Computed values

Task: estimate the mBJ result for orthorhombic CH₄N₂Se (Pnma).
Answer: calculated smallest direct gap 4.339 eV

Q: What does PBEsol give for K2CdGeO4 (I-4)?
A: The calculated smallest direct gap is 2.465 eV.

Task: estimate the r2SCAN result for monoclinic GeSc₂S₄ (C2/m).
Answer: calculated smallest direct gap 1.301 eV

Task: estimate the mBEEF result for monoclinic In₂Ga₂STe₅ (Cm).
Answer: calculated smallest direct gap 0.472 eV

Q: What does SCAN give for cubic BaTiIrGa (F4̄3m) (remark: doubtful: the gap is so narrow that the bands may be crossed or inverted)?
A: The calculated smallest direct gap is 0.561 eV.

Task: estimate the LC-ωPBE result for cubic Mg₂GeSe₄ (Fd3̄m).
Answer: calculated smallest direct gap 5.054 eV
In the lab, Mg2GeSe4 (orthorhombic, Pnma) shows a band gap of 2.02 eV (single crystal).

Q: What does r2SCAN give for monoclinic Zn₃Mg₃Se₂Te₄ (Cm) (at the lattice parameters of Cd₃Mg₃Se₂Te₄)?
A: The calculated smallest direct gap is 1.647 eV.

Q: What does vdW-DF-cx give for double perovskite Cs₂AgAsCl₆ (at the lattice parameters of Cs₂AgSbCl₆)?
A: The calculated smallest direct gap is 2.257 eV.

Task: estimate the r2SCAN result for monoclinic Rb₂Na₂Pb₄SbAs₃ (Cm) (-1% biaxial strain parallel to (001)).
Answer: calculated smallest direct gap 0.820 eV

Q: What does TASK give for triclinic TiSOCl₆ (P1̄) (pressure: 2 GPa)?
A: The calculated smallest direct gap is 3.037 eV.

Q: What does PBEsol give for orthorhombic MgZn₄O₅ (Immm) (+2% biaxial strain parallel to (001))?
A: The calculated smallest direct gap is 1.123 eV.
When Zn0.8Mg0.2O (alloy, Fm-3m) is measured, the smallest direct gap is 4.73 eV (film, abstract says band gap).

Q: What does HSE06 give for layered perovskite Ca₃Ti₂O₇ (+1.5% biaxial strain in (001), no Poisson relaxation)?
A: The calculated smallest direct gap is 4.011 eV.
Measurements on unstrained Ca3Ti2O7 (Cmc21) find a band gap of 3.94 eV (single crystal, 300 K, optical absorption).